Computed values

| compound | space group | system | functional | remark | result | experiment |
|---|---|---|---|---|---|---|
| Li<sub>2</sub>Y<sub>2</sub>FeS<sub>5</sub> | #139 | - | r²SCAN | - | highest magnetic moment on any atom 3.42 μB; saturation magnetic polarisation J<sub>s</sub> 0.00 T; unsigned degree of spin polarisation at E<sub>F</sub> 0.00 %; energy by which FM order is favored over the best competing order -113 meV per magnetic atom | - |
| NaOsO<sub>3</sub> | #148 | - | HSE | - | calculated min. direct gap 2.46 eV; crystallographic density D<sub>x</sub> 6.88 g/cm^3 | NaOsO3 (Pnma): band gap = 0.1 eV (extrapolated to 0 K, by optical conductivity) |
| Ni<sub>2</sub>WAl | #221 | - | r²SCAN | the magnetic order is undecided | highest magnetic moment on any atom 0.13 μB; saturation magnetic polarisation J<sub>s</sub> 0.09 T; unsigned degree of spin polarisation at E<sub>F</sub> 21 %; energy by which FM order is favored over the best competing order 1 meV per magnetic atom | - |
| InWO<sub>3</sub> | #2 | - | r²SCAN | - | magnetic moment 0.00 Bohr magnetons per atom | - |
| Sn<sub>2</sub>Sb<sub>2</sub>O<sub>5</sub> | #10 | - | r2SCAN+rVV10 | - | ΔE<sub>f</sub> -1.41 eV per atom | - |
| HgInSbTe | #65 | - | r2SCAN+rVV10 | - | calculated electronic band gap 0.00 eV | - |
| Mg<sub>13</sub>Rh(CN<sub>2</sub>)<sub>14</sub> | #164 | - | GGA-PBEsol | - | crystallographic density D<sub>x</sub> 2.68 g/cm^3; formation energy ΔE<sub>cp</sub> relative to the most competing phases 39 meV/atom; density of states at the Fermi level 0.06 per eV per atom | - |
| GeAsSe | #52 | spin-restricted | r2SCAN+rVV10 | - | ΔE<sub>f</sub> -0.20 eV per atom | - |
| KCoO<sub>2</sub> | #122 | - | r²SCAN | - | compression modulus 62 GPa | - |
| ZrFeRu2B2 | P-6m2 | - | r²SCAN | - | compression modulus 183 GPa | - |
| CsAu | #198 | - | r²SCAN | - | calculated electronic band gap 2.52 eV | CsAu (Pm-3m): optical gap = 2.6 eV (optical absorption) |
| LaSnTaO<sub>6</sub> | #123 | - | r2SCAN+rVV10 | - | mean atomic volume 14.1 Å3/atom | - |
| CuMgMo<sub>2</sub>N<sub>3</sub> | #6 | - | r²SCAN | - | magnetic moment 0.00 Bohr magnetons per atom | - |
| MoPdAg2 | P2/m | - | r²SCAN | - | magnetic moment 0.00 Bohr magnetons per atom | - |
| InTe | #194 | - | r2SCAN+rVV10 | - | mean atomic volume 35.9 Å3/atom | InTe (Fm-3m): volume = 29.22 Å³/atom (diffraction) |
| NiCoScF7 | P21/c | - | r2SCAN+U | - | ΔE<sub>f</sub> -3.09 eV per atom | - |